{"compound": "La₂Ca₂Sb₂O", "space_group": "No. 139", "method": "r²SCAN+rVV10", "volume [Å³/atom]": 28}
{"compound": "Lu₄PbRbTe₄", "space_group": "No. 164", "method": "r2SCAN meta-GGA", "volume [Å³/atom]": 32}
{"compound": "Os₃W", "space_group": "No. 62", "method": "DFT (PBE)", "volume [Å³/atom]": 15}
{"compound": "Ni3V2O8", "space_group": "R-3m", "method": "r²SCAN+rVV10", "volume [Å³/atom]": 10, "expt.": "Ni3V2O8 (Cmce): volume 10.65 Å³/atom (diffraction)"}